HSE06 predicts that CuLuO3 (Pnma) has a computed smallest direct gap of 1.824 eV.
HSE12s+SOC gives a (010) slab of SnIn2TeO8 (Cmmm) (3.5 Å film) a computed smallest direct gap of 2.710 eV.
HSE12 predicts that a sheet of Hf3Ti2S5Se5 (Cm) (2 layers) has a computed smallest direct gap of 1.087 eV.
N12-SX predicts that a (100) slab of ZnLaPO (P4/nmm) (12.0 Å film) has a computed smallest direct gap of 1.950 eV. Measurements on bulk ZnLaPO (P4/nmm) find a band gap of 1.5 eV (approximate).
r²SCAN gives a (100) slab of SrCl4 (P-1) (5.1 Å film) a computed smallest direct gap of 2.975 eV.
HSE06 gives a (010) slab of NbAgRb2S4 (Fddd) (16.9 Å film) a computed smallest direct gap of 2.591 eV.
HSE06 gives a (11-20) slab of ordered In0.75Ga0.25P0.25As0.75 (P3m1) (8.4 Å film) a computed smallest direct gap of 1.902 eV.
r²SCAN gives a (010) slab of HfBaSe3 (Cmcm) (10.7 Å film) a computed smallest direct gap of 0.924 eV.
HSE06 gives the (001) surface of CsTeSe3 (P21/c) (6.5 Å film) a computed smallest direct gap of 1.074 eV.
rVV10 predicts that a freestanding sheet of TiS2I2 (P-1) (2 layers) has a computed smallest direct gap of 0.763 eV.
HSE06 gives a (110) slab of CaSrGe (F-43m) (13.0 Å film) a computed smallest direct gap of 0.642 eV.
PBEsol predicts that a (100) slab of ZnMg2O3 (Cmc2_1) (9.8 Å film) has a computed smallest direct gap of 2.459 eV.
HISS+SOC gives the (11-20) surface of CaZnSbH (R-3m) (6.5 Å film) a computed smallest direct gap of 1.619 eV.
HISS predicts that YBaNO (Pca2_1) has a computed smallest direct gap of 3.364 eV.
PBEsol+D3 gives a freestanding sheet of CdCl2-type cadmium dibromide (R-3m) (3 layers) a computed smallest direct gap of 2.900 eV. Experimentally, bulk CdBr2 (R-3m) has a band gap of 4.5 eV.
HSE06+D3 predicts that NbSe2Cl2 (P-1) has a computed smallest direct gap of 2.033 eV and a hole mass (harmonic mean over directions) of 2.624 m_e.
HSE06 gives a (110) slab of TlRbS (C2/m) (16.8 Å film) a computed smallest direct gap of 1.990 eV.
HSE06 gives a (110) slab of barium chromate(VI) (BaCrO4) (I4_1/amd) (11.1 Å film) a computed smallest direct gap of 3.961 eV. When bulk BaCrO4 (Pnma) is measured, the band gap is 2.63 eV (powder, UV-visible diffuse reflectance).
LDA gives a (100) slab of ordered In0.2Ga0.2Al0.6P (Imm2) (7.8 Å film) a computed smallest direct gap of 1.581 eV.
WC gives a (001) slab of cadmium hexafluorozirconate (CdZrF6) (Fm-3m) (4.2 Å film) a computed smallest direct gap of 4.303 eV.
HISS gives a (11-20) slab of Pb2MgS3 (P-3m1) (12.0 Å film) (remark: doubtful: the cells may differ in a second way, such as a distortion that only some of them made, so their differences needn't come from the stated change) a computed smallest direct gap of 2.542 eV.
r²SCAN gives the (010) surface of InGaS2 (P21/m) (11.0 Å film) a computed smallest direct gap of 1.808 eV.
HISS+SOC predicts that a (10-11) slab of ilmenite-type calcium metastannate (18.2 Å film) has a computed smallest direct gap of 4.712 eV.
HSE06 predicts that a (10-10) slab of CuMgAs (P6_3mc) (7.1 Å film) has a computed smallest direct gap of 0.708 eV.
HSE06 gives a (010) slab of KGeF2Cl (P2_1/m) (11.7 Å film) a computed smallest direct gap of 4.801 eV.
HSE06 gives a (100) slab of BiSrLi (P4/nmm) (4.8 Å film) a computed smallest direct gap of 0.818 eV.
HSE06 gives a (11-20) slab of ordered InP0.6As0.4 (R-3m) (3.9 Å film) (remark: doubtful) a computed smallest direct gap of 0.292 eV. Experimentally, InP0.6As0.4 (alloy, F-43m) has a band gap of 0.93 eV (film, 4 K, photoluminescence).
HSE12 predicts that the (10-10) surface of Pb2Sn2SeTe3 (R-3m) (5.1 Å film) has a computed smallest direct gap of 1.145 eV.
r2SCAN+SOC gives a (010) slab of ordered In0.5Ga0.5N (Pmc2_1) (11.6 Å film) a computed smallest direct gap of 0.823 eV. As measured, In0.5Ga0.5N (alloy, wurtzite, P63mc) has a band gap of 1.75 eV (film, 295 K, optical absorption).
HSEsol gives BaMgBiH (P4/nmm) a computed smallest direct gap of 1.526 eV.
HSE06 predicts that a (001) slab of ThNa2K2O4 (C2/m) (14.2 Å film) has a computed smallest direct gap of 2.645 eV.
TASK predicts that a (100) slab of Al2GaAsSb2 (I-4m2) (10.6 Å film) has a computed smallest direct gap of 1.509 eV.